First-principles data

Formula	Space group	System	experimental value	Functional	Result
MoAlGe	P3_212	-	-	r2SCAN	min. mode Gruneisen parameter at Γ (wavenumbers over 50 cm⁻¹) 0.23; Grüneisen parameter γ of the highest Γ-point mode 1.54; dω/dP of the highest-frequency Γ-point mode 3.23 cm⁻¹ per GPa; ω_max(Γ) without LO-TO splitting 365 cm^-1; dω/dP of the highest Raman-active mode 3.11 cm⁻¹ per GPa; hydrostatic bulk modulus 174 GPa
Hf2AuAl3	R-3m	(01-15) slab	-	r2SCAN	specific surface energy 1.91 J m-2
ordered Mg0.5Hg0.5Te	R3m	-	-	r2SCAN	ρ_calc 5.76 g/cm^3; E_compound − E_competing phases 11 meV atom⁻¹; cohesion energy 2.30 eV/atom
CuIn3P2Se2	P-4m2	temperature: 300	-	r2SCAN+rVV10	lattice thermal conductivity along the most conductive direction at 300 K (BTE, r2SCAN) 11.38 W/mK; isotopically pure average lattice thermal conductivity at 300 K (r2SCAN, BTE) 10.23 W/mK; four-phonon scattering fraction for heat-carrying modes at 300 K from the Boltzmann transport equation with r2SCAN 21.1 %; phonon MFP at 50% of cumulative κ_L at 300 K from the Boltzmann transport equation with r2SCAN 324.2 nm; r2SCAN phonon thermal conductivity in the a direction at 300 K from Boltzmann transport theory 11.38 W/mK; lattice thermal conductivity along the b axis at 300 K (BTE, r2SCAN) 11.38 W/mK
columbite-type MgNb2O6	-	compare: mixture	volume = 11.31 Å³/atom (diffraction), formation enthalpy = -2576 kJ/mol (powder, DSC heat of reaction of MgO with Nb2O5)	LDA	volume V calculated within the local density approximation (LDA) 10.95 A^3/atom; LDA-calculated formation enthalpy ΔH_f at 0 K -3.069 eV/atom
SbTeSe3	P-1	(010) slab	-	r2SCAN+rVV10	specific surface energy 0.21 J m-2
MgBeSn2As4	I-4	(110) slab	-	r2SCAN+rVV10	specific surface energy 0.84 J m-2
CaGeSe2	Pm	-	-	HSE06	computed minimum direct band gap 1.13 eV
TmLu2Fe9	R-3m	(11-26) slab	-	r2SCAN	work function φ 3.71 eV
pyrochlore Y2Hf2O7	Fd-3m	-	-	r2SCAN	average volume per atom 13.0 A^3/atom
Li2Ga7	R3m	-	-	r2SCAN	formation energy per atom -0.23 eV/atom
Sc2GeSe	P4/mmm	-	-	HSE06	computed energy band gap 0.00 eV
Ga3AlN4	Pm	-	-	HSE06	highest zone-centre vibrational wavenumber from HSE06, excluding the LO shift 724 cm^-1; maximum IR mode intensity calculated with HSE06 2007 km/mol per formula unit; summed intensity of all IR-active modes per unit volume with the HSE06 hybrid functional 84.87 km/mol per Å³; fraction of the total IR intensity in the strongest line (HSE06) 27 %; strongest IR-active phonon frequency from the HSE06 hybrid functional 561 cm^-1
BaIn4Se7	Pc	temperature: 300	-	r2SCAN+rVV10	lattice thermal conductivity along the most conductive direction at 300 K (BTE, r2SCAN) 0.53 W/mK; isotopically pure average lattice thermal conductivity at 300 K (r2SCAN, BTE) 0.37 W/mK; four-phonon scattering fraction for heat-carrying modes at 300 K from the Boltzmann transport equation with r2SCAN 16.5 %; phonon MFP at 50% of cumulative κ_L at 300 K from the Boltzmann transport equation with r2SCAN 9.8 nm; r2SCAN phonon thermal conductivity in the a direction at 300 K from Boltzmann transport theory 0.52 W/mK; lattice thermal conductivity along the b axis at 300 K (BTE, r2SCAN) 0.29 W/mK
Li4SnSe4	Pnma	-	-	r2SCAN+rVV10	magnetic moment per atom 0.00 Bohr magnetons per atom
ordered Cd0.8Zn0.2Te	R3m	-	-	HSE06	lattice thermal conductivity κ_a at 300 K (Boltzmann transport, HSE06 hybrid functional) 4.63 W/mK; κ_L along b at 300 K (BTE, HSE06) 4.63 W/mK; BTE-predicted c-direction phonon thermal conductivity κ_ph at 300 K in HSE06 4.40 W/mK; phonon mean free path at which the normalized cumulative κ_L reaches 0.5 (BTE with HSE06, T = 300 K) 123.9 nm; directionally averaged lattice thermal conductivity κ_L of the isotopically pure crystal at 300 K from the HSE06 phonon BTE 4.61 W/mK; HSE06 four-phonon scattering fraction for heat-carrying modes at 300 K 20.4 %